Simulation summary

When Mg6ZnS7 in R-3m is calculated with PW91, the computed smallest direct gap is 2.280 eV.
When BaHfO2F2 in R3m, no. 160 is calculated with WC, the computed smallest direct gap is 4.648 eV.
We ran optB86b-vdW on Rb2Sr2Cl3I3 in Pmmm, no. 47 and found that its computed smallest direct gap is 3.636 eV.
We ran RPBE+D3 on Mg3ZnO4 (magnesium zinc oxide) in R-3m, no. 166 and found that its computed smallest direct gap is 3.206 eV.
When BaCaMg4P4 (barium calcium magnesium phosphide) in P2/m, no. 10 (under biaxial strain of +3% in the (100) plane, other dimensions fixed) is calculated with HSE06@PBE, the computed smallest direct gap is 1.997 eV.
We ran PBEsol0 on Ga6AlP2As5 in Cm, no. 8 and found that its computed smallest direct gap is 2.136 eV.
When cadmium metasilicate in C2/m, no. 12 ((100) plane strained biaxially by -3%) is calculated with DFT-PBE, the computed smallest direct gap is 2.148 eV. In experiments on unstrained CdSiO3 (P21/c), the band gap is 5.1 eV (powder, 10 K, synchrotron UV-VUV luminescence excitation edge).
We ran DFT-PBE on Sn3Ge2SiN8 in Pm (+1.5% uniaxial strain along [100]) and found that its computed smallest direct gap is 0.815 eV.